At the MACE-MPA-0 (machine-learned potential) level, ordered Ta0.75Nb0.25Ru [I4/mmm, tetragonal] shows a C44 of 45.07 GPa, a polycrystalline Poisson's ratio ν (Hill average) of 0.356, a polycrystalline longitudinal sound velocity of 4.752 km s⁻¹, an aggregate shear-wave velocity VS of 2.245 km s⁻¹ and a Debye characteristic temperature from elastic data of 297.4 K.

According to optB88-vdW, Sn2SeTe [R-3m] has a C44 of 44.80 GPa, a polycrystalline Poisson's ratio ν (Hill average) of 0.245, a polycrystalline longitudinal sound velocity of 3.718 km s⁻¹, an aggregate shear-wave velocity VS of 2.162 km s⁻¹ and a Debye characteristic temperature from elastic data of 229.2 K.

According to PET-OMat-S (machine-learned potential), GaAlP2 [R3m] has a C44 of 43.06 GPa, a polycrystalline Poisson's ratio ν (Hill average) of 0.243, a theoretical Vickers hardness (Hv, empirical model) of 7.338 GPa, a polycrystalline longitudinal sound velocity of 6.737 km s⁻¹, an aggregate shear-wave velocity VS of 3.925 km s⁻¹ and a Debye characteristic temperature from elastic data of 470.8 K.

At the SevenNet-l3i5 (machine-learned potential) level, KLaIrO4 [I4mm] shows a C44 of 35.20 GPa.

At the PET-OMAD-S (machine-learned potential) level, Zr5CN4 [R-3m, rhombohedral] shows a C44 of 171.6 GPa, a polycrystalline Poisson's ratio ν (Hill average) of 0.251, a polycrystalline longitudinal sound velocity of 7.584 km s⁻¹, an aggregate shear-wave velocity VS of 4.376 km s⁻¹ and a Debye characteristic temperature from elastic data of 632.2 K.

At the SevenNet-l3i5 (machine-learned potential) level, Ba2TiTaO6 [P4/mmm, tetragonal] shows a C44 of 85.71 GPa.

According to GFN1-xTB (tight binding), PtCo3Si4 [R3] has a C44 of 57.01 GPa, a polycrystalline Poisson's ratio ν (Hill average) of 0.346, a polycrystalline longitudinal sound velocity of 5.152 km s⁻¹, an aggregate shear-wave velocity VS of 2.498 km s⁻¹ and a Debye characteristic temperature from elastic data of 359.4 K.

At the PET-OMAD-S (machine-learned potential) level, ordered KBr0.5I0.5 [P4/mmm, tetragonal] shows a C44 of 3.80 GPa.

According to PET-OMat-S (machine-learned potential), alpha-quartz SiO2 [P3221] has a C44 of 55.27 GPa, a polycrystalline Poisson's ratio ν (Hill average) of 0.096, a polycrystalline longitudinal sound velocity of 6.251 km s⁻¹, an aggregate shear-wave velocity VS of 4.179 km s⁻¹ and a Debye characteristic temperature from elastic data of 574.0 K. Experimentally, it has a C44 of 58.2 GPa (α-quartz, single crystal, constant electric field), a Poisson's ratio of 0.08 (quartz, isotropic mean value for mineral), a longitudinal speed of sound of 5.74 km/s (quartz, 303 K), a transverse speed of sound of 4.09 km/s (295 K, Voigt-Reuss-Hill average of measured elastic constants) and a Debye temperature of 574 K (low quartz, from elastic constants, from averaged shear and compressional velocities).

At the EAM (force field) level, TiTa6 [R-3, rhombohedral] shows a C44 of 54.41 GPa.

According to PET-OMat-S (machine-learned potential), TiNb2CN2 [P-3m1, trigonal] has a C44 of 157.4 GPa, a polycrystalline Poisson's ratio ν (Hill average) of 0.282, a polycrystalline longitudinal sound velocity of 7.981 km s⁻¹, an aggregate shear-wave velocity VS of 4.400 km s⁻¹ and a Debye characteristic temperature from elastic data of 661.8 K.

At the PET-MAD-S 1.6+D3(BJ) (machine-learned potential) level, MgI2 [R-3m] shows a C44 of 6.01 GPa and a polycrystalline Poisson's ratio ν (Hill average) of 0.239.

At the EAM (force field) level, Cu4Co3Ni [P4/mmm, tetragonal] shows a C44 of 97.42 GPa.

According to MACE-MPA-0 (machine-learned potential), HfNb2CN2 [P3m1, trigonal] has a C44 of 171.2 GPa, a polycrystalline Poisson's ratio ν (Hill average) of 0.322, a polycrystalline longitudinal sound velocity of 6.958 km s⁻¹, an aggregate shear-wave velocity VS of 3.563 km s⁻¹ and a Debye characteristic temperature from elastic data of 529.2 K.

At the PET-MAD-S 1.6 (machine-learned potential) level, ordered Si1.5Ge1.5N4 [R3, rhombohedral] shows a C44 of 116.3 GPa, a polycrystalline Poisson's ratio ν (Hill average) of 0.269, a theoretical Vickers hardness (Hv, empirical model) of 20.15 GPa, a polycrystalline longitudinal sound velocity of 9.427 km s⁻¹, an aggregate shear-wave velocity VS of 5.303 km s⁻¹ and a Debye characteristic temperature from elastic data of 805.9 K.

At the EAM (force field) level, Ru (under 4 GPa pressure) shows a C44 of 191.5 GPa. Experiment gives Ru (P63/mmc) at ambient pressure a C44 of 181 GPa.

According to MACE-MPA-0 (machine-learned potential), HfZrSi2Se8 [I-4m2] has a C44 of 20.73 GPa, a polycrystalline Poisson's ratio ν (Hill average) of 0.316, a polycrystalline longitudinal sound velocity of 3.899 km s⁻¹, an aggregate shear-wave velocity VS of 2.022 km s⁻¹ and a Debye characteristic temperature from elastic data of 227.3 K.

At the PET-OMat-S (machine-learned potential) level, Li2Cr3SO8 [R-3m, rhombohedral] shows a C44 of 72.04 GPa, a polycrystalline Poisson's ratio ν (Hill average) of 0.266, a polycrystalline longitudinal sound velocity of 7.450 km s⁻¹, an aggregate shear-wave velocity VS of 4.204 km s⁻¹ and a Debye characteristic temperature from elastic data of 638.2 K.

According to GFN1-xTB (tight binding), CuPt-ordered Ga0.5Al0.5As [R3m, rhombohedral] has a C44 of 19.56 GPa.

At the PET-MAD-S 1.6+D3(BJ) (machine-learned potential) level, Ga3AlAsSb3 [R3m, rhombohedral] shows a C44 of 29.18 GPa, a polycrystalline Poisson's ratio ν (Hill average) of 0.260, a theoretical Vickers hardness (Hv, empirical model) of 4.921 GPa, a polycrystalline longitudinal sound velocity of 4.385 km s⁻¹, an aggregate shear-wave velocity VS of 2.499 km s⁻¹ and a Debye characteristic temperature from elastic data of 276.0 K.

At the PET-OMat-S (machine-learned potential) level, GaP [P6_3mc, hexagonal] (in the InP lattice) shows a C44 of 31.93 GPa, a polycrystalline Poisson's ratio ν (Hill average) of -0.078, a polycrystalline longitudinal sound velocity of 4.470 km s⁻¹, an aggregate shear-wave velocity VS of 3.273 km s⁻¹ and a Debye characteristic temperature from elastic data of 352.7 K. In experiments on unstrained GaP (F-43m), the Poisson's ratio is 0.31 (single crystal), the longitudinal speed of sound is 6.32 km/s (298 K), the transverse speed of sound is 3.75 km/s and the Debye temperature is 444 K (from elastic constants).

According to SevenNet-l3i5 (machine-learned potential), ordered Sc0.8Al0.2N [I4/mmm, tetragonal] has a C44 of 151.3 GPa, a polycrystalline Poisson's ratio ν (Hill average) of 0.226, a polycrystalline longitudinal sound velocity of 9.697 km s⁻¹, an aggregate shear-wave velocity VS of 5.768 km s⁻¹ and a Debye characteristic temperature from elastic data of 854.9 K.

According to Stillinger-Weber (force field), Zn6S2Se3Te [P3m1, trigonal] has a C44 of 29.89 GPa.

At the PET-OMAD-S (machine-learned potential) level, 2H-AgGaO2 shows a C44 of 13.88 GPa and a polycrystalline Poisson's ratio ν (Hill average) of 0.360.